crystal	space group	system	theory	result	measured
CdI2-type silicon(IV) sulfide	-	-	r2SCAN+rVV10	formation energy from the elements -0.66 eV atom⁻¹	SiS2 (Ibam): formation enthalpy -250.6 kJ/mol (298 K)
GeNb$_{2}$Te$_{4}$	P-1	-	HSE	theoretical E$_{g}$^dir 0.49 eV	-
CsCu$_{3}$Se$_{2}$	C2/m	-	r2SCAN+rVV10	atomic volume 21.1 Å³/atom	-
BBe$_{2}$CuS$_{4}$	I-4	-	r²SCAN	crystal density 3.20 g/cm³; signed distance to the hull of all other phases (positive above) 39 meV atom⁻¹; cohesive energy per atom 4.48 eV atom⁻¹	-
Ru2TiSi	Fm-3m	-	strained cells' stresses (r2SCAN)	longitudinal modulus used as AMSET input 465 GPa	-
D88 pentatitanium trisilicide	-	-	r²SCAN	modulus of rigidity 103 GPa; elastic modulus 250 GPa	shear modulus 96 GPa (single crystal, Hill average of elastic constants measured by resonance), Young's modulus 234 GPa (single crystal, Hill average of elastic constants measured by resonance)
NiO$_{6}$Pd$_{3}$	Pmc2$_{1}$	-	r2SCAN+U	modulus of rigidity 52 GPa; elastic modulus 142 GPa	-
MoSe$_{10}$Ta$_{4}$	P-3m1	-	rev-vdW-DF2	formation energy from the elements -0.74 eV atom⁻¹	-
Ag2MgGeTe4	Pmn21	temperature: 300	r²SCAN	lattice thermal conductivity κ$_{L}$ in the c direction at 300 K from the phonon BTE with the r2SCAN functional 0.89 W/(m·K)	-
Mg3GaN	Pm-3m	spin-orbit: if heavy	r²SCAN	300 K resistivity of 8-nm-wide square nanowires from r2SCAN, corrected for spin-orbit interaction where applicable 29.3 μΩ-cm	-
NaCuO$_{2}$ (sodium cuprate(III))	Cmcm	-	r2SCAN+U	atomic volume 11.4 Å³/atom	NaCuO2 (C2/m): volume 11.44 Å³/atom (diffraction)
InK$_{11}$O$_{16}$P$_{4}$	P1	-	HSE	theoretical E$_{g}$^dir 4.84 eV	-